Computed values

O3-type sodium cobalt oxide | DFT (LDA) | volume per atom 8.9 Å³ per atom
ScCd3AlO6 (R3m) | r2SCANh | calculated band-gap energy 1.89 eV
lithium peroxide (LiO) (P-6m2) | DFT (r2SCAN) | unit-cell parameter a 3.096 Å | c 3.940 Å | density 2.330 g cm⁻³ | mean nearest-neighbour distance 1.787 Å | mean nearest-neighbour (NN) distance of lithium for a coordination number of 6 2.050 Å; vs expt.: LiO (P63/mmc): density 2.31 g/cm³
SrAgO2 (P4/mmm), uniaxial strain ∥ [001]: +0.8% | r2SCAN+D4 | N(E) within ~0.2 eV of E_F 0.150 states/eV per atom | average band velocity magnitude at E_F 8.506 10⁵ m/s | E_strained − E_unstrained 0.408 meV per atom | uniaxial stress σ (positive in tension) 1.101 GPa
Ti3GeO8 (P-4m2) | DFT-PBEsol | lowest optical phonon frequency at Γ (imaginary shown as negative) 66.33 cm⁻¹ | mean κ_lat (T = 300 K) 9.081 W/m-K | basal-plane (⊥ c) lattice thermal conductivity at T = 300 K 11.18 W/m-K | c-axis κ_lat at 300 K 4.886 W/m-K | directionally averaged lattice thermal conductivity at 300 K without isotope scattering 9.136 W/m-K
VPSe (Immm), constrained to the NbPSe lattice | DFT (r2SCAN) (remark: doubtful; without LO-TO splitting) | highest optical phonon frequency at Γ 270 cm⁻¹
RbMgRhH6 (F-43m) | hybrid DFT (HSE06) | calculated minimum vertical band gap 4.422 eV
Na3H3I2ClBr3 (Cm) | DFT-PBEsol | ΔH_f -0.93 eV/atom
cadmium indium sulfide (CdIn2S4) (I-42m), sheared by +1.5% between the [001] and [100] axes | hybrid DFT (HSE06) | calculated band-gap energy 2.36 eV; vs expt.: unstrained CdIn2S4 (thiospinel, Fd-3m): band gap 2.3 eV (powder, UV-vis/NIR diffuse reflectance)
K2Cd2SnTe4 (C2/m) | PET-MAD-S 1.6 (machine-learned potential) | volume per atom 35.1 Å³ per atom
Co3Si (Pm-3m), +1.5% (111) biaxial strain | LDA (VWN) | N(E) within ~0.2 eV of E_F 1.610 states/eV per atom | average band velocity magnitude at E_F 1.673 10⁵ m/s | spin polarisation of the electronic states near the Fermi level -35.77 % | max. atomic spin moment m_s 0.512 μ_B
NaLuO2 (P63/mmc) | DFT (LDA) | calculated minimum vertical band gap 3.351 eV
TaW4N5 (Amm2) | MACE-MPA-0 (machine-learned potential) | Voigt–Reuss–Hill shear modulus 187.4 GPa | Hill-averaged Young's modulus 497.3 GPa | Poisson's ratio ν_H in the Hill approximation 0.327 | v_L (polycrystal) 6.674 km/s | polycrystalline transverse sound velocity 3.385 km/s | Θ_D (elastic) 524.1 K
Cs5CuSb2 (R-3m) | PET-OMat-S+D3(BJ) (machine-learned potential) (remark: without LO-TO splitting) | highest optical phonon frequency at Γ 220 cm⁻¹
TiPd2In (P4/mmm) | DFT (r2SCAN) | volume per atom 16.7 Å³ per atom
AgCd2AlSe4 (I-42m) | DFT-PBEsol | volume per atom 26.0 Å³ per atom